Formula & Space group & Case & Functional & Remark & Result & lab value \\
\hline
Ba2MgRhO6 & Fm-3m & - & PBEsol & not the ground state & V/N 12.8 Å3/atom & - \\
BPRu2Sc & No. 63 & - & PBEsol & - & ΔHf -0.66 eV per atom & - \\
Ga4S4SeTe & No. 12 & - & LDA & - & D(E) averaged from about 0.2 eV below to about 0.2 eV above EF 0.428 states/eV per atom & - \\
ScZrTaO6 & P42nm & +1.5% shear strain between [001] and [110] & DD-RSH-CAM & - & calculated Eg (direct) 5.985 eV & - \\
Y2Ni2Si & Immm & - & r2SCAN & - & theoretical density 6.042 g/cm³; average nearest-neighbor distance 2.596 angstrom; a 4.014 angstrom; b-axis lattice constant 5.208 angstrom; c lattice constant 8.501 angstrom; avg. NN distance at the Si site (4 neighbors) 2.389 angstrom & - \\
Ni3O5Sr2 & No. 71 & - & PBEsol & - & V/N 11.8 Å3/atom & - \\
magnesium acetylide & No. 136 & -0.8% biaxial strain in the (001) plane & HSE06 & - & a 3.894 angstrom; c lattice constant 4.970 angstrom; theoretical density 2.129 g/cm³; average nearest-neighbor distance 1.539 angstrom; shortest Mg–neighbor distance in the first coordination shell 2.133 angstrom; maximum first-shell Mg–neighbour separation r_max 2.133 angstrom & unstrained MgC2 (P42/mnm): a = 3.934, c = 5.021 Å (powder, diffraction); unstrained MgC2 (tetragonal, P42/mnm): density = 2.07 g/cm³ \\
Mg3Nb2O8 & No. 12 & - & TASK & - & strong-absorption onset (α = 10 μm⁻¹) 5.751 eV; reflectance at 589 nm 9.535 %; real part of the complex refractive index at 589 nm 1.893; extinction coefficient κ (λ = 589 nm) 0.000; real part of the complex refractive index at 193 nm 2.563; extinction coefficient κ (λ = 193 nm) 1.033 & - \\